Ag$_2$Ba$_2$InS$_2$Se$_4$Y (space group C2/m) (+1.5% strain applied along the [100] axis) was studied in MACE-MPA-0 (machine-learned potential), where its average volume per atom equals 26.6 A^3/atom. Pd$_3$Sn$_4$ (space group R$\bar{3}$m) was studied in optB88-vdW, where its mean density of states in a window of roughly ±0.2 eV centred on E$_F$ equals 0.380 states/eV per atom. Al$_2$In$_2$P$_3$Sb (space group Cm) was studied in GAM, where its formation energy equals 0.09 eV per atom. BeCu2GeS4 (space group I-4) (-1.5% biaxial strain in the (001) plane) was studied in rev-vdW-DF2, where its median optical excitation energy equals 4.638 eV, its strain energy per atom equals 2.892 meV per atom and its average in-plane stress (σ$_{xx}$ + σ$_{yy}$)/2 (tensile > 0) equals -1.767 GPa. S$_3$Sr (space group Aea2) (+2.4% biaxial strain parallel to (001), zero out-of-plane strain) was studied in GLLB-SC, where its average electron effective mass equals 0.87 m₀. Ag$_2$RaSe$_4$Si (space group I222) was studied in PET-MAD-S 1.6 (machine-learned potential) (remark: doubtful: it relaxed to a cell whose proportions differ from the given one's by over 8%), where its average volume per atom equals 27.7 A^3/atom. IrS$_2$ (space group P4$_2$/mnm) was studied in PBEsol, where its mean density of states in a window of roughly ±0.2 eV centred on E$_F$ equals 0.916 states/eV per atom. HfRh (space group Pmma) (on the lattice of NbRh) was studied in r²SCAN+SOC, where its mean density of states in a window of roughly ±0.4 eV centred on E$_F$ equals 0.629 states/eV per atom. Lu$_2$MgO$_4$ (space group Cmce) was studied in HSE06, where its average volume per atom equals 11.9 A^3/atom. Mn3FePd4 (space group P2/m) was studied in PET-OMat-S (machine-learned potential) (remark: without LO-TO splitting), where its ω$_{max}$(Γ) equals 228 cm⁻¹. Al$_3$In$_2$P$_5$ (space group R3m) (+2% biaxial strain parallel to (0001), zero out-of-plane strain) was studied in PBEsol, where its mean distance to the closest neighbouring atom equals 2.431 Å, its shortest P–X distance (X in the first shell) equals 2.371 Å and its longest P bond length in the first coordination shell equals 2.569 Å. Within r2SCAN, BGa$_3$P$_4$ (space group I$\bar{4}$2m) (pressurized to 6 GPa) is found to have a unit-cell parameter a of 5.135 Å, a unit-cell parameter c of 20.44 Å, a theoretical density of 4.237 g/cm³, a mean distance to the closest neighbouring atom of 2.110 Å, a shortest P–X distance (X in the first shell) of 1.986 Å and a longest P bond length in the first coordination shell of 2.005 Å. LaPtGaO6 (space group P312) was studied in rev-vdW-DF2, where its mean density of states in a window of roughly ±0.2 eV centred on E$_F$ equals 0.888 states/eV per atom. Within MACE-MPA-0 (machine-learned potential), antiperovskite OSnSr$_3$ (space group Pm$\bar{3}$m) (-3% equibiaxial strain in (001)) is found to have an average volume per atom of 26.3 A^3/atom. Au9CuNi2 (space group Cmmm) was studied in EAM (force field) (remark: without LO-TO splitting), where its ω$_{max}$(Γ) equals 189 cm⁻¹. As measured, GaIr (Pm-3m) has a volume of 13.55 Å³/atom (diffraction). GaIr (space group P2$_1$/c) was studied in HSE12s, where its average volume per atom equals 14.0 A^3/atom. Within r2SCAN, As$_2$Li$_2$Th (space group P$\bar{3}$m1) is found to have an average electron effective mass of 0.62 m₀. Within PET-OMAD-S (machine-learned potential), Hf$_2$NSc (space group R3m) is found to have a lowest zone-center optical phonon frequency (negative if imaginary) of 103.6 cm⁻¹. Within LDA, MnSbS2Br (space group C2/m) is found to have a total magnetic moment per atom of 1.00 μB per atom. S$_2$TiZr (space group Pmma) was studied in vdW-DF3-opt2, where its formation energy equals -1.69 eV per atom. Na$_2$S$_3$U (space group C2/m) was studied in MACE-MPA-0+D3(BJ) (machine-learned potential), where its formation energy equals -1.46 eV per atom. Within LDA (VWN), MgPdY (space group Pnma) is found to have a mean density of states in a window of roughly ±0.4 eV centred on E$_F$ of 0.647 states/eV per atom. Fe$_3$Ni$_3$Pd$_2$Pt$_4$ (space group P2/m) was studied in HSE06, where its total magnetic moment per atom equals 1.32 μB per atom. PtMn (space group P4/mmm) (+2.25% uniaxial strain along [100]) was studied in PBEsol, where its theoretical density equals 14.77 g/cm³, its mean distance to the closest neighbouring atom equals 2.680 Å, its shortest Pt–X distance (X in the first shell) equals 2.680 Å, its longest Pt bond length in the first coordination shell equals 2.804 Å and its mean transverse normal strain equals -0.539 %.